Pd5ZnBi (P4/mmm) (+1% biaxial strain in the (001) plane) was studied in AM05 (remark: doubtful), where its density of states within about 0.2 eV of the Fermi level equals 0.601 states/eV per atom. Within sX-LDA, Hf2PdAs4 (P-4m2, no. 115) (+2.25% shear deformation between [110] and [001]) is found to have a density of states within about 0.2 eV of the Fermi level of 0.296 states/eV per atom. Within MVS, TaGe (P63/mmc, no. 194) is found to have a density of states within about 0.2 eV of the Fermi level of 0.437 states/eV per atom and a mean Fermi velocity of 6.323 10⁵ m/s. NiPtAu2Ag4 (Pm, no. 6) ((001) biaxial strain, ε = +3%) was studied in rMS-RPBEl, where its density of states within about 0.2 eV of the Fermi level equals 0.509 states/eV per atom. Within DFT-r2SCAN, Ir2Co5 (R-3m, no. 166) (biaxially strained by +2.25% in the (0001) plane, cell otherwise fixed) is found to have a density of states within about 0.2 eV of the Fermi level of 0.942 states/eV per atom, a spin polarisation near the Fermi level of -68.15 % and a largest spin moment on one atom of 2.018 μB. Within DFT-r2SCAN, SrMg5Ga2 (Immm, no. 71) is found to have a density of states within about 0.2 eV of the Fermi level of 0.360 states/eV per atom. RuPt4NiSi4 (Amm2, no. 38) (under uniaxial strain of +1% in the [100] direction, other dimensions fixed) was studied in DFT-r2SCAN, where its density of states within about 0.2 eV of the Fermi level equals 0.470 states/eV per atom, its energy relative to the unstrained cell equals 1.633 meV/atom and its uniaxial stress, positive in tension equals 3.487 GPa. Within DFT-PBEsol, PdAgSn (P4/nmm) (on the lattice of PdNiSn) is found to have a density of states within about 0.2 eV of the Fermi level of 0.387 states/eV per atom. Within rev-vdW-DF2, Ni2CuSn (Fm-3m) (+2% uniaxial strain along [110]) is found to have a density of states within about 0.2 eV of the Fermi level of 0.549 states/eV per atom and a mean Fermi velocity of 6.089 10⁵ m/s. Within DFT-HSE06, Ta2Se3 (P21/m, no. 11) (+0.5% uniaxial strain parallel to [100]) is found to have a density of states within about 0.2 eV of the Fermi level of 0.293 states/eV per atom. Within DFT-PBEsol, GeSe (P63/mmc, no. 194) is found to have a density of states within about 0.2 eV of the Fermi level of 0.251 states/eV per atom and a mean Fermi velocity of 4.991 10⁵ m/s. Pt5InGe (P4/mmm) (+0.75% biaxial strain in the (001) plane) was studied in DFT-HSE06, where its density of states within about 0.2 eV of the Fermi level equals 0.352 states/eV per atom, its energy relative to the unstrained cell equals 1.586 meV/atom and its mean in-plane stress, positive in tension equals 2.050 GPa. Ni7Mg (Fm-3m, no. 225) (biaxially strained by +1% in the (001) plane, cell otherwise fixed) was studied in WC, where its density of states within about 0.2 eV of the Fermi level equals 1.254 states/eV per atom, its spin polarisation near the Fermi level equals -66.11 % and its largest spin moment on one atom equals 0.529 μB. Zr3S3Se2Te (P3m1, no. 156) was studied in r²SCAN+rVV10, where its density of states within about 0.2 eV of the Fermi level equals 0.191 states/eV per atom. Within DFT-HSE06, MgTaAu6 (P4/mmm, no. 123) ((100) biaxial strain, ε = -2.4%) is found to have a density of states within about 0.2 eV of the Fermi level of 0.460 states/eV per atom, an energy relative to the unstrained cell of 1.785 meV/atom and a mean in-plane stress, positive in tension of -1.133 GPa. Ag3Al5 (Pmmm, no. 47) (at the lattice parameters of Ag3Sn5) was studied in DFT-r2SCAN, where its density of states within about 0.2 eV of the Fermi level equals 0.410 states/eV per atom. Within BEEF-vdW, ScHf2NbC4 (P2/m, no. 10) is found to have a density of states within about 0.2 eV of the Fermi level of 0.161 states/eV per atom. MgZr3C (Pm-3m, no. 221) was studied in DFT-r2SCAN, where its density of states within about 0.2 eV of the Fermi level equals 0.478 states/eV per atom. In the lab, Co4N (Pm-3m) shows an ordered moment of 1.75 μB (film, for Co, 17 K, polarised neutron reflectivity at 0.5 T). Within DFT (LDA), Co4N (Pm-3m, no. 221) (+2% uniaxial strain parallel to [001]) is found to have a density of states within about 0.2 eV of the Fermi level of 1.402 states/eV per atom, a spin polarisation near the Fermi level of -71.25 %, a largest spin moment on one atom of 1.856 μB, a magnetocrystalline anisotropy (positive for an easy axis) of 0.000 meV/atom, a magnetocrystalline anisotropy per volume (positive for an easy axis) of 0.007 MJ/m³ and an orbital moment of the most magnetic element of 0.073 μB. Within WC, VNi5 (Cmmm, no. 65) is found to have a density of states within about 0.2 eV of the Fermi level of 1.108 states/eV per atom. Within vdW-DF-cx, TiMn4Al (F-43m, no. 216) ((111) biaxial strain, ε = -1.5%) is found to have a density of states within about 0.2 eV of the Fermi level of 1.276 states/eV per atom, an energy relative to the unstrained cell of 6.229 meV/atom and a mean in-plane stress, positive in tension of -5.603 GPa. TaS2 (Fmm2, no. 42) was studied in HSE12, where its density of states within about 0.2 eV of the Fermi level equals 0.568 states/eV per atom and its mean Fermi velocity equals 3.615 10⁵ m/s. Within DFT-HSE06, Hf3Fe4Ga (R-3m) is found to have a density of states within about 0.2 eV of the Fermi level of 0.382 states/eV per atom. Within DFT-PBEsol, SrCu2Si2 (I4/mmm, no. 139) (under an applied pressure of 16 GPa) is found to have a density of states within about 0.2 eV of the Fermi level of 0.300 states/eV per atom.